Simulation summary

| Compound | Space group | Theory | Remark | Result | lab value |
|---|---|---|---|---|---|
| Co3Be7Si2 | I4/mmm | r2SCAN meta-GGA | - | rigidity modulus 106 GPa; modulus of elasticity 266 GPa | - |
| LiBi3O6 | P21/c | r²SCAN+D4 | - | volume 13 Å3/atom | - |
| LiRuF6 | P-31c | r2SCAN meta-GGA | - | mass per unit volume 3.81 g/cm³; energy relative to the most stable decomposition products 6 meV atom⁻¹; E_coh 3.98 eV atom⁻¹ | - |
| lithium manganate | Fd-3m | DFT (PBE) | - | mass per unit volume 4.44 g/cm³; energy relative to the most stable decomposition products -27 meV atom⁻¹; E_coh 4.99 eV atom⁻¹; total density of states (TDOS) at E_F 0.26 per eV per atom | density 4.2 g/cm³ (spinel, theoretical density) |
| TlMnO4 | Pnma | HSE06 hybrid DFT | - | calculated lowest direct bandgap 2.13 eV | - |
| calcium bromide iodide | F-43m | r²SCAN+rVV10 | - | magnetization M 0.0 Bohr magnetons per atom | - |
| ScAu2Ga | Fm-3m | r2SCAN meta-GGA | - | heat of formation -0.6 eV atom⁻¹ | - |
| Na2Be4SiP2 | I4/mmm | DD-RSH-CAM | - | calculated difference between the lowest direct and fundamental band gaps (E_dir − E_g) in DD-RSH-CAM 0.00 eV | - |
| NiV2Br6 | R-3 | r²SCAN+rVV10 | - | heat of formation -1.1 eV atom⁻¹ | - |
| Si5H8Cl4 | I-4 | r²SCAN+D4 | - | volume 17 Å3/atom | volume 17.44 Å³/atom (150 K, diffraction) |
| BaSr5O6 | P4/mmm | r2SCAN meta-GGA | - | heat of formation -2.9 eV atom⁻¹ | - |
| Na3NiCoMnO6 | Cm | r²SCAN+U | - | mass per unit volume 4.75 g/cm³ | - |
| MnI2 | P-3m1 | r²SCAN+U | - | heat of formation -0.9 eV atom⁻¹ | formation enthalpy -242.8 kJ/mol (298 K) |
| BaEuZn2Si2 | P-3m1 | r2SCAN meta-GGA | the magnetic order is undecided | largest atom-resolved magnetic moment 6.78 Bohr magnetons; magnetization 0.00 T; absolute value of the spin polarization at E_F 0.0 %; energy of the lowest non-ferromagnetic order relative to the ferromagnetic state -2 meV per magnetic atom | - |
| RaBaFeWO6 | Cccm | r²SCAN+U | - | magnetization M 0.0 Bohr magnetons per atom | - |
| (N3S4)(Br3) | Cmcm | r²SCAN+D4 | - | calculated bandgap 1.2 eV | - |